Simulation summary

crystal, space group, case, experiment, theory, theoretical lowest direct band-gap energy E_dir [eV]
trigonal AlBNP, No. 156, "(0001) biaxial strain, ε = -2%", -, r2SCAN, 1.566
GaSb-I, -, -, "band gap 0.7 eV (cubic, 300 K)", HSE06, 0.264
YAlN2, C2/m, -, -, HSEsol, 2.930
cubic Cs₂HgS, No. 225, -, -, HSE06, 2.615
orthorhombic CsCNS, No. 62, under +3.6% shear between [010] and [001], -, HSE06@PBE, 5.350
trigonal Hf₅S₆Se₄, No. 156, "(0001) biaxial strain, ε = +2%", -, HSE06@PBE, 2.030
LaSc2AlO6, Pmn21, -, -, PBEsol, 3.650
Mo4SeTe7, Pm, +3% biaxial strain in the (001) plane, -, HSE06@PBE, 1.154
SnGeSeTe, Pm, -0.8% uniaxial strain along [010], -, HSE06@PBE, 1.003
MoSTe, -, sheet, -, HSE06, 0.698
α-Al₂O₃, -, under 15 GPa pressure, "Al2O3 (α, R-3c) at ambient pressure: band gap 8.7 eV (single crystal)", HSE06@PBE, 8.672
Sn2SiGeO8, Immm, "+3% biaxial strain in the (001) plane, other dimensions held", -, PBE, 0.337
Na2CdPbO4, I-4m2, at 3 GPa, -, HSE06@PBE, 2.609
tetragonal SnF₂, No. 92, "+2% biaxial strain in (110), no Poisson relaxation", -, r2SCAN, 4.205
SnSiS2Se2, -, "sheet, +1.2% biaxial strain in its plane", -, PBEsol+D3(BJ), 0.649
orthorhombic SnSi₃Ge₄, No. 38, "(010) biaxial strain, ε = +2.4%", -, mBJ, 0.313
KAlF4, I-4m2, on the lattice of KGaF4, -, B3LYP, 9.008
cubic SrTiO3, Pm-3m, -, smallest direct gap 3.75 eV (cubic perovskite), PBEsol0, 4.362
LiTaO3, Pnma, -, LiTaO3 (R3c): smallest direct gap 4.9 eV (298 K), HSE06@PBE, 4.557
tetragonal Al₂AsSb, No. 115, [110] axis strained uniaxially by -1%, -, PBE+D3(BJ), 0.677
Ba2SnTiO6, Amm2, -, -, PBEsol, 2.686
monoclinic MgSc₂GeO₆, No. 14, under 15 GPa pressure, -, HSE06, 6.645
tetragonal ZrTiO₄, No. 119, "(001) biaxial strain, ε = -1.6%", "unstrained ZrTiO4 (alloy, Pbcn): band gap 3.65 eV (diffuse reflectance at room temperature)", PBE, 2.595
rhombohedral PbBi₂SnO₆, No. 155, under 2.5 GPa pressure, -, mBJ, 1.614